In the lab, unstrained InP (F-43m) shows an electron mobility of 4600 cm²/(V s) (295 K) and a hole mobility of 150 cm²/(V s) (low-field).
Task: estimate the PBEsol on HSE06 bands with spin–orbit coupling result for WZ indium monophosphide (-1.6% (11-20) biaxial strain).
Answer: directionally averaged electron mobility at 300 K 3386 cm²/Vs, electron mobility μn (avg. in strained plane, T = 300 K) 3409 cm²/Vs, out-of-plane component of the electron mobility μn under in-plane strain (300 K) 3339 cm²/Vs, μh (300 K, directional average) 237.8 cm²/Vs, mean in-plane hole mobility at 300 K (plane of strain) 293.3 cm²/Vs and mobility of holes along the normal to the strained plane at T = 300 K 126.8 cm²/Vs

Q: What does PBEsol on HSE06 bands with spin–orbit coupling give for AlBN2 (Cm)?
A: The directionally averaged electron mobility at 300 K is 151.1 cm²/Vs, the electron mobility μn (avg. in strained plane, T = 300 K) is 159.2 cm²/Vs and the out-of-plane component of the electron mobility μn under in-plane strain (300 K) is 134.9 cm²/Vs.

Task: estimate the PBEsol on HSE06 bands with spin–orbit coupling result for hexagonal NaSnAs (P6_3mc).
Answer: directionally averaged electron mobility at 300 K 249.1 cm²/Vs, electron mobility parallel to c at 300 K 169.8 cm²/Vs, μh (300 K, directional average) 86.18 cm²/Vs, hole drift mobility μp (⊥ c, T = 300 K) 19.04 cm²/Vs and hole mobility μh along [001] at 300 K 220.4 cm²/Vs

Task: estimate the PBEsol on HSE06 bands with spin–orbit coupling result for Al2AsSb (P-4m2) (-1% uniaxial strain along [110]).
Answer: directionally averaged electron mobility at 300 K 1657 cm²/Vs, electron mobility along the stress direction at 300 K 1678 cm²/Vs, average μe perpendicular to the stress direction at T = 300 K 1647 cm²/Vs, μh (300 K, directional average) 639.9 cm²/Vs, hole mobility parallel to the applied stress at 300 K 797.5 cm²/Vs and average μh normal to the stress axis at 300 K 561.2 cm²/Vs

Q: What does PBEsol on HSE06 bands with spin–orbit coupling give for tetragonal platinous sulfide (+1.5% shear, axes [110] and [001])?
A: The directionally averaged electron mobility at 300 K is 388.1 cm²/Vs.

Task: estimate the PBEsol on HSE06 bands with spin–orbit coupling result for trigonal NaLiMgSe2 (P3m1).
Answer: directionally averaged electron mobility at 300 K 143.5 cm²/Vs, electron mobility perpendicular to the c axis at 300 K 152.1 cm²/Vs and electron mobility parallel to c at 300 K 126.4 cm²/Vs

Q: What does PBEsol on HSE06 bands with spin–orbit coupling give for tetragonal BeZnS2 (P-4m2) (-1.5% (001) biaxial strain)?
A: The directionally averaged electron mobility at 300 K is 154.3 cm²/Vs, the electron mobility μn (avg. in strained plane, T = 300 K) is 123.9 cm²/Vs, the out-of-plane component of the electron mobility μn under in-plane strain (300 K) is 215.3 cm²/Vs, the μh (300 K, directional average) is 83.47 cm²/Vs, the mean in-plane hole mobility at 300 K (plane of strain) is 82.49 cm²/Vs and the mobility of holes along the normal to the strained plane at T = 300 K is 85.41 cm²/Vs.

Q: What does PBEsol on HSE06 bands with spin–orbit coupling give for LiHfPdAl (F-43m)?
A: The directionally averaged electron mobility at 300 K is 64.54 cm²/Vs and the μh (300 K, directional average) is 141.8 cm²/Vs.

Q: What does PBEsol on HSE06 bands with spin–orbit coupling give for trigonal NaGeP (P3m1)?
A: The directionally averaged electron mobility at 300 K is 227.4 cm²/Vs, the electron mobility perpendicular to the c axis at 300 K is 268.2 cm²/Vs, the electron mobility parallel to c at 300 K is 145.8 cm²/Vs, the μh (300 K, directional average) is 29.28 cm²/Vs, the hole drift mobility μp (⊥ c, T = 300 K) is 4.954 cm²/Vs and the hole mobility μh along [001] at 300 K is 77.93 cm²/Vs.

Q: What does PBEsol on HSE06 bands with spin–orbit coupling give for cubic LiZrRhSn (F-43m) (-1.5% (001) biaxial strain)?
A: The directionally averaged electron mobility at 300 K is 10.90 cm²/Vs, the electron mobility μn (avg. in strained plane, T = 300 K) is 12.42 cm²/Vs, the out-of-plane component of the electron mobility μn under in-plane strain (300 K) is 7.862 cm²/Vs, the μh (300 K, directional average) is 27.89 cm²/Vs, the mean in-plane hole mobility at 300 K (plane of strain) is 30.64 cm²/Vs and the mobility of holes along the normal to the strained plane at T = 300 K is 22.38 cm²/Vs.

Task: estimate the PBEsol on HSE06 bands with spin–orbit coupling result for orthorhombic InAlPSb (Pmm2).
Answer: directionally averaged electron mobility at 300 K 1511 cm²/Vs and μh (300 K, directional average) 486.8 cm²/Vs

Q: What does PBEsol on HSE06 bands with spin–orbit coupling give for MgCdS2 (P-4m2) (-2.4% biaxial strain in the (001) plane)?
A: The directionally averaged electron mobility at 300 K is 249.3 cm²/Vs, the electron mobility μn (avg. in strained plane, T = 300 K) is 247.8 cm²/Vs, the out-of-plane component of the electron mobility μn under in-plane strain (300 K) is 252.3 cm²/Vs, the μh (300 K, directional average) is 22.23 cm²/Vs, the mean in-plane hole mobility at 300 K (plane of strain) is 23.36 cm²/Vs and the mobility of holes along the normal to the strained plane at T = 300 K is 19.99 cm²/Vs.

As measured, unstrained GaS (P63/mmc) has an electron mobility of 12 cm²/(V s) (Hall mobility) and a hole mobility of 80 cm²/(V s).
Q: What does PBEsol on HSE06 bands with spin–orbit coupling give for rhombohedral GaS (gallium monosulfide) (R3m) (+1.5% (0001) biaxial strain)?
A: The directionally averaged electron mobility at 300 K is 90.94 cm²/Vs, the electron mobility μn (avg. in strained plane, T = 300 K) is 97.25 cm²/Vs, the out-of-plane component of the electron mobility μn under in-plane strain (300 K) is 78.31 cm²/Vs, the μh (300 K, directional average) is 75.65 cm²/Vs, the mean in-plane hole mobility at 300 K (plane of strain) is 26.86 cm²/Vs and the mobility of holes along the normal to the strained plane at T = 300 K is 173.2 cm²/Vs.

Q: What does PBEsol on HSE06 bands with spin–orbit coupling give for rhombohedral Hf3N4 (trihafnium tetranitride) (R-3m)?
A: The directionally averaged electron mobility at 300 K is 77.98 cm²/Vs, the electron mobility perpendicular to the c axis at 300 K is 83.09 cm²/Vs, the electron mobility parallel to c at 300 K is 67.75 cm²/Vs, the μh (300 K, directional average) is 220.1 cm²/Vs, the hole drift mobility μp (⊥ c, T = 300 K) is 196.2 cm²/Vs and the hole mobility μh along [001] at 300 K is 267.9 cm²/Vs.

Task: estimate the PBEsol on HSE06 bands with spin–orbit coupling result for trigonal CaAg2Te2 (P-3m1).
Answer: directionally averaged electron mobility at 300 K 455.3 cm²/Vs, electron mobility perpendicular to the c axis at 300 K 411.6 cm²/Vs, electron mobility parallel to c at 300 K 542.6 cm²/Vs, μh (300 K, directional average) 107.8 cm²/Vs, hole drift mobility μp (⊥ c, T = 300 K) 121.6 cm²/Vs and hole mobility μh along [001] at 300 K 80.04 cm²/Vs

Task: estimate the PBEsol on HSE06 bands with spin–orbit coupling result for B3 beryllium monosulfide ([001] axis strained uniaxially by +1%).
Answer: directionally averaged electron mobility at 300 K 512.0 cm²/Vs, electron mobility along the stress direction at 300 K 647.4 cm²/Vs, average μe perpendicular to the stress direction at T = 300 K 444.3 cm²/Vs, μh (300 K, directional average) 145.4 cm²/Vs, hole mobility parallel to the applied stress at 300 K 145.6 cm²/Vs and average μh normal to the stress axis at 300 K 145.2 cm²/Vs

Q: What does PBEsol on HSE06 bands with spin–orbit coupling give for orthorhombic Y2S2Se (Immm) (+4.5% shear, axes [010] and [100])?
A: The directionally averaged electron mobility at 300 K is 54.11 cm²/Vs and the μh (300 K, directional average) is 41.30 cm²/Vs.

Q: What does PBEsol on HSE06 bands with spin–orbit coupling give for MgZnS2 (P-4m2) (+1% biaxial strain in the (001) plane)?
A: The directionally averaged electron mobility at 300 K is 297.9 cm²/Vs, the electron mobility μn (avg. in strained plane, T = 300 K) is 301.3 cm²/Vs, the out-of-plane component of the electron mobility μn under in-plane strain (300 K) is 291.1 cm²/Vs, the μh (300 K, directional average) is 22.34 cm²/Vs, the mean in-plane hole mobility at 300 K (plane of strain) is 21.11 cm²/Vs and the mobility of holes along the normal to the strained plane at T = 300 K is 24.81 cm²/Vs.

Task: estimate the PBEsol on HSE06 bands with spin–orbit coupling result for tetragonal Zn2SiO4 (zinc orthosilicate) (I-42m) ([001] axis strained uniaxially by -0.5%).
Answer: directionally averaged electron mobility at 300 K 91.01 cm²/Vs, electron mobility along the stress direction at 300 K 91.88 cm²/Vs and average μe perpendicular to the stress direction at T = 300 K 90.58 cm²/Vs

Task: estimate the PBEsol on HSE06 bands with spin–orbit coupling result for 3R-molybdenum(IV) telluride (external pressure of 3 GPa) (remark: doubtful).
Answer: directionally averaged electron mobility at 300 K 175.8 cm²/Vs, electron mobility perpendicular to the c axis at 300 K 152.1 cm²/Vs, electron mobility parallel to c at 300 K 223.1 cm²/Vs and hole mobility μh along [001] at 300 K 20.40 cm²/Vs

Task: estimate the PBEsol on HSE06 bands with spin–orbit coupling result for tetragonal LiAlSe2 (lithium aluminum diselenide) (P-4m2).
Answer: directionally averaged electron mobility at 300 K 370.5 cm²/Vs, electron mobility perpendicular to the c axis at 300 K 380.2 cm²/Vs, electron mobility parallel to c at 300 K 350.9 cm²/Vs, μh (300 K, directional average) 11.97 cm²/Vs, hole drift mobility μp (⊥ c, T = 300 K) 14.61 cm²/Vs and hole mobility μh along [001] at 300 K 6.708 cm²/Vs

Q: What does PBEsol on HSE06 bands with spin–orbit coupling give for Be3ZnSe4 (P-43m)?
A: The directionally averaged electron mobility at 300 K is 191.3 cm²/Vs, the electron mobility μn (avg. in strained plane, T = 300 K) is 191.3 cm²/Vs, the out-of-plane component of the electron mobility μn under in-plane strain (300 K) is 191.3 cm²/Vs, the μh (300 K, directional average) is 113.3 cm²/Vs, the mean in-plane hole mobility at 300 K (plane of strain) is 113.3 cm²/Vs and the mobility of holes along the normal to the strained plane at T = 300 K is 113.3 cm²/Vs.

Task: estimate the PBEsol on HSE06 bands with spin–orbit coupling result for MgGeP2 (P-4m2).
Answer: directionally averaged electron mobility at 300 K 967.2 cm²/Vs, electron mobility perpendicular to the c axis at 300 K 982.5 cm²/Vs, electron mobility parallel to c at 300 K 936.7 cm²/Vs, μh (300 K, directional average) 65.27 cm²/Vs and hole drift mobility μp (⊥ c, T = 300 K) 77.75 cm²/Vs

Task: estimate the PBEsol on HSE06 bands with spin–orbit coupling result for Sc2InYN4 (P2/m).
Answer: directionally averaged electron mobility at 300 K 398.8 cm²/Vs and μh (300 K, directional average) 123.0 cm²/Vs

Task: estimate the PBEsol on HSE06 bands with spin–orbit coupling result for tetragonal Al3As2Sb (I-4m2) (-4.5% (001) biaxial strain) (remark: doubtful).
Answer: directionally averaged electron mobility at 300 K 540.4 cm²/Vs, electron mobility μn (avg. in strained plane, T = 300 K) 470.1 cm²/Vs, out-of-plane component of the electron mobility μn under in-plane strain (300 K) 681.1 cm²/Vs, μh (300 K, directional average) 852.8 cm²/Vs, mean in-plane hole mobility at 300 K (plane of strain) 1035 cm²/Vs and mobility of holes along the normal to the strained plane at T = 300 K 488.9 cm²/Vs

Q: What does PBEsol on HSE06 bands with spin–orbit coupling give for rhombohedral CsInS2 (R-3m)?
A: The directionally averaged electron mobility at 300 K is 159.8 cm²/Vs, the electron mobility perpendicular to the c axis at 300 K is 172.4 cm²/Vs and the electron mobility parallel to c at 300 K is 134.4 cm²/Vs.

In the lab, SnS2 (P-3m1) shows an electron mobility of 51.5 cm²/(V s) (295 K, Hall mobility, highest value in a review's table) and an electron mobility of 50 cm²/(V s) (single crystal).
Task: estimate the PBEsol on HSE06 bands with spin–orbit coupling result for 4H-stannic sulfide (P6_3mc).
Answer: directionally averaged electron mobility at 300 K 90.44 cm²/Vs, electron mobility perpendicular to the c axis at 300 K 98.34 cm²/Vs, electron mobility parallel to c at 300 K 74.64 cm²/Vs, electron mobility μn (avg. in strained plane, T = 300 K) 98.34 cm²/Vs and out-of-plane component of the electron mobility μn under in-plane strain (300 K) 74.64 cm²/Vs

When unstrained ZnO (wurtzite, P63mc) is measured, the electron mobility is 200 cm²/(V s) (bulk).
Q: What does PBEsol on HSE06 bands with spin–orbit coupling give for ZnO (zinc monoxide) (+0.8% (11-20) biaxial strain)?
A: The directionally averaged electron mobility at 300 K is 362.1 cm²/Vs, the electron mobility μn (avg. in strained plane, T = 300 K) is 356.0 cm²/Vs and the out-of-plane component of the electron mobility μn under in-plane strain (300 K) is 374.5 cm²/Vs.

Task: estimate the PBEsol on HSE06 bands with spin–orbit coupling result for chalcopyrite magnesium silicon diphosphide.
Answer: directionally averaged electron mobility at 300 K 498.9 cm²/Vs, electron mobility perpendicular to the c axis at 300 K 533.4 cm²/Vs, electron mobility parallel to c at 300 K 430.2 cm²/Vs, μh (300 K, directional average) 261.1 cm²/Vs, hole drift mobility μp (⊥ c, T = 300 K) 216.9 cm²/Vs and hole mobility μh along [001] at 300 K 349.3 cm²/Vs

Task: estimate the PBEsol on HSE06 bands with spin–orbit coupling result for half-Heusler TiPdGe.
Answer: directionally averaged electron mobility at 300 K 104.5 cm²/Vs and μh (300 K, directional average) 69.71 cm²/Vs

Q: What does PBEsol on HSE06 bands with spin–orbit coupling give for orthorhombic Sc3AlN4 (Cmmm) (remark: doubtful)?
A: The directionally averaged electron mobility at 300 K is 702.7 cm²/Vs and the μh (300 K, directional average) is 378.2 cm²/Vs.

Q: What does PBEsol on HSE06 bands with spin–orbit coupling give for orthorhombic SiS2 (Ibam) (-0.75% uniaxial strain along [010])?
A: The directionally averaged electron mobility at 300 K is 80.27 cm²/Vs, the electron mobility along the stress direction at 300 K is 80.19 cm²/Vs, the average μe perpendicular to the stress direction at T = 300 K is 80.31 cm²/Vs, the μh (300 K, directional average) is 27.29 cm²/Vs, the hole mobility parallel to the applied stress at 300 K is 9.361 cm²/Vs and the average μh normal to the stress axis at 300 K is 36.26 cm²/Vs.